DFT results

Task: estimate the r2SCAN+U result for Fe<sub>2</sub>PO<sub>5</sub>H [#157].
Answer: computed smallest direct gap 2.95 eV

Q: What does HSE give for Ni<sub>2</sub>BeO<sub>5</sub> [#156]?
A: The computed smallest direct gap is 1.92 eV.

Task: estimate the r²SCAN result for RhZrP [#62].
Answer: crystal density 8.15 g/cm^3, E<sub>hull</sub> (compound itself excluded from the hull) -196 meV atom⁻¹ and density of states at the Fermi level 0.08 per eV per atom

Q: What does PBE0 give for HgLuNaF<sub>6</sub> [#143]?
A: The computed smallest direct gap is 6.26 eV, the computed band gap with SOC is 5.87 eV, the crystal density is 7.70 g/cm^3 and the E<sub>hull</sub> (compound itself excluded from the hull) is 6 meV atom⁻¹.

Q: What does r²SCAN give for Ir<sub>3</sub>Ca<sub>2</sub>Si [#166]?
A: The crystal density is 11.02 g/cm^3, the E<sub>hull</sub> (compound itself excluded from the hull) is 59 meV atom⁻¹, the cohesive energy per atom is 5.73 eV atom⁻¹ and the density of states at the Fermi level is 0.56 per eV per atom.

Task: estimate the r²SCAN result for Y<sub>3</sub>CI<sub>3</sub> [#12].
Answer: E<sub>form</sub> -1.16 eV atom⁻¹

Task: estimate the r2SCAN+U result for FeMnLiO<sub>3</sub> [#21].
Answer: crystal density 3.91 g/cm^3 and E<sub>hull</sub> (compound itself excluded from the hull) 22 meV atom⁻¹

Q: What does r2SCAN+rVV10 give for PrThAsTe [P4/mmm]?
A: The mean atomic volume is 29.5 Å³ per atom.

Task: estimate the r²SCAN result for Ni<sub>2</sub>LiSi [#225].
Answer: computed band gap 0.00 eV

Task: estimate the rev-vdW-DF2 result for Sn<sub>2</sub>Sb<sub>2</sub>Te<sub>5</sub> [#156].
Answer: crystal density 6.30 g/cm^3 and density of states at the Fermi level 0.03 per eV per atom

Task: estimate the r²SCAN result for scheelite-type KIO<sub>4</sub>.
Answer: mean atomic volume 17.1 Å³ per atom
Measurements on KIO4 (I41/a) find a volume of 17.49 Å³/atom (diffraction).

Task: estimate the r2SCAN+U result for Mn<sub>2</sub>Ag<sub>3</sub>O<sub>5</sub> [#2].
Answer: computed band gap 0.42 eV

Q: What does rev-vdW-DF2 give for Ta<sub>3</sub>K<sub>2</sub>Cl<sub>9</sub> [#12]?
A: The mean atomic volume is 25.0 Å³ per atom.
Measurements on it find a volume of 25.31 Å³/atom (293 K, diffraction).

Task: estimate the r²SCAN result for EuRe2Si2 [I4/mmm].
Answer: net spin moment 1.33 Bohr magnetons per atom

Q: What does r²SCAN give for Cu<sub>2</sub>NaK<sub>3</sub>As<sub>2</sub> [#25]?
A: The crystal density is 3.31 g/cm^3, the E<sub>hull</sub> (compound itself excluded from the hull) is 26 meV atom⁻¹ and the cohesive energy per atom is 2.58 eV atom⁻¹.

Task: estimate the r²SCAN result for RuBaKO<sub>4</sub> [#129].
Answer: E<sub>form</sub> -1.90 eV atom⁻¹

Task: estimate the r²SCAN result for Zn<sub>2</sub>Ag<sub>2</sub>Sr [#139].
Answer: minimum plasma frequency over all directions 5.63 eV, maximum directional plasma frequency ω<sub>p</sub>,max 5.92 eV, Fermi velocity (RMS average) 8.08 10⁵ m/s, resistivity–mean free path product 12.6 10⁻¹⁶ Ω m², resistivity–mean free path product along the most favorable axis 11.9 10⁻¹⁶ Ω m² and product of bulk resistivity and mean free path along the least favourable axis 14.3 10⁻¹⁶ Ω m²

Q: What does r2SCAN+rVV10 give for Mg<sub>2</sub>BaTe<sub>3</sub> [#63]?
A: The E<sub>form</sub> is -1.35 eV atom⁻¹.

Task: estimate the GGA-PBE result for DyAl<sub>3</sub>B<sub>4</sub>O<sub>12</sub> [#155].
Answer: crystal density 4.30 g/cm^3 and E<sub>hull</sub> (compound itself excluded from the hull) 1 meV atom⁻¹

Q: What does GGA-PBEsol give for Ni<sub>3</sub>Mn<sub>2</sub>Ge<sub>3</sub> [#193]?
A: The crystal density is 7.97 g/cm^3 and the density of states at the Fermi level is 0.69 per eV per atom.

Q: What does r²SCAN give for OsTa<sub>3</sub>C [#129]?
A: The E<sub>form</sub> is -0.49 eV atom⁻¹.

Q: What does r²SCAN give for MoSrF<sub>6</sub> [#87]?
A: The maximum on-site magnetic moment is 1.08 μ_B, the spontaneous magnetization is 0.00 T and the min(E<sub>non</sub>-FM) − E<sub>FM</sub> is -1 meV per magnetic atom.

Q: What does r2SCAN+rVV10 give for Sn<sub>2</sub>MgCl<sub>6</sub> [#148]?
A: The crystal density is 3.30 g/cm^3 and the cohesive energy per atom is 3.37 eV atom⁻¹.

Q: What does r2SCAN+U give for V<sub>2</sub>SiO<sub>5</sub> [#70]?
A: The mean atomic volume is 11.2 Å³ per atom.